monoclinic Rb4GeP4S12 (#15) by revPBE+D3 => average volume per atom 26.5 Å^3/atom [measured: volume = 27.35 Å³/atom (293 K, diffraction)]